Calculated properties

Within r2SCAN meta-GGA, InAl3N3P (Amm2) (on the lattice of GaAl3N3P) (remark: without LO-TO splitting) is found to have a highest optical phonon frequency at Γ of 645 1/cm.
CuCdAlS3 (Cm, #8) (biaxially strained by -2% in the (001) plane) was studied in PBEsol+U, where its calculated band gap equals 1.22 eV.
When ZnCdSe2 (alloy, F-43m) is measured, the band gap is 2.1 eV (experimental value quoted from Adachi's 2009 compilation). Within DFT-LDA, ZnCdSe2 (P3m1, #156) (SL with (m, n) = (1, 1)) is found to have a calculated band gap of 0.59 eV.
Within HSE06 hybrid DFT, Ga2AlBP4 (R3m, #160) is found to have a calculated lowest direct band-gap energy E_dir of 1.663 eV.
Al2SSe2 (Cc) was studied in PET-OMAD-S+D3(BJ) (machine-learned potential), where its average volume per atom equals 22.3 A^3/atom.
Within DFT (PBEsol), ZrNbSe4 (I-4m2, #119) is found to have an incompressibility of 62 GPa.
SrFeIrP2 (I-4m2) was studied in HSE06 hybrid DFT, where its density of states N(E) averaged over approximately EF ± 0.2 eV equals 0.256 states/eV per atom, its arithmetic mean of the Voigt and Reuss shear moduli equals 60.21 GPa, its Hill Young's modulus EH equals 151.4 GPa, its elastic constant C11 equals 259.3 GPa, its elastic constant C12 equals 73.09 GPa and its elastic constant C13 equals 56.69 GPa.
Within r2SCAN meta-GGA, Zn2SSe (P3m1, #156) (+0.75% strain applied along the [0001] axis) is found to have a calculated band gap of 2.04 eV.
Na2Ag2Cl3Br (P4/mmm, #123) was studied in r²SCAN+D3(BJ)-ATM, where its formation energy equals -1.36 eV atom⁻¹.
Ru4AlGe3 (Im-3m) was studied in PET-OMAD-S (machine-learned potential), where its average volume per atom equals 13.3 A^3/atom.
Within HSE06 hybrid DFT, InAu2Bi (Pm, #6) (at p = 2 GPa) (remark: doubtful: it relaxed to a cell whose proportions differ from the given one's by over 8%) is found to have a calculated band gap of 0.00 eV.
Ga4Se3S (P6_3mc, #186) (biaxially strained by -1.2% in the (0001) plane) was studied in SevenNet-0+D3(BJ) (machine-learned potential), where its E_strain equals 2.148 meV per atom and its avg. in-plane stress (+ = tension) equals -1.233 GPa.
Within rVV10, NiPtAl2 (I-4m2, #119) is found to have a formation energy of -0.74 eV atom⁻¹.
Cd3ZnS3Te (R3m, #160) was studied in PET-MAD-S 1.6 (machine-learned potential), where its formation energy equals -0.76 eV atom⁻¹.
Within DFT (PBEsol), Sn3GeSe4 (Cm, #8) (at p = 0.5 GPa) (remark: without LO-TO splitting) is found to have a highest optical phonon frequency at Γ of 226 1/cm.
In experiments on MgO (periclase, Fm-3m), the refractive index is 1.735 (at 589 nm). magnesium oxide (P4_2/mnm, #136) was studied in DFT (PBEsol), where its mean long-wavelength refractive index equals 1.716 and its optical birefringence (extraordinary minus ordinary) equals -0.018.
Within MACE-MPA-0 (machine-learned potential), MgPt2Co (C2/m, #12) is found to have a highest zone-center phonon frequency of the computed cell of 336.5 1/cm.
Within HSE12, BaMg4Ga2Si (P4/mmm, #123) is found to have a lowest optical phonon frequency at Γ (imaginary shown as negative) of 92.34 1/cm.
Nb3V2Cr (Cmmm, #65) (biaxially strained by +3.6% in the (001) plane) was studied in PET-MAD-S 1.6 (machine-learned potential), where its E_strain equals 27.89 meV per atom and its avg. in-plane stress (+ = tension) equals 7.947 GPa.
Pt2MgGa (P4/mmm) was studied in r2SCAN meta-GGA, where its average volume per atom equals 15.1 A^3/atom.
Mg2Pd3Sb (P-3m1, #164) (biaxially strained by +1.2% in the (0001) plane) was studied in r2SCAN meta-GGA, where its density of states N(E) averaged over approximately EF ± 0.2 eV equals 0.330 states/eV per atom and its avg. in-plane stress (+ = tension) equals 2.486 GPa.
Within DFT (PBEsol), SrAgIn2Ge (I4mm) is found to have an average volume per atom of 24.2 A^3/atom.
Within r2SCAN meta-GGA, Hg4S3Te (P3m1, #156) is found to have a formation energy of -0.19 eV atom⁻¹.
Within r2SCAN meta-GGA, VSn2I6 (C2/m, #12) (remark: doubtful: it includes the strain energy of another functional's geometry) is found to have a formation energy of -0.78 eV atom⁻¹.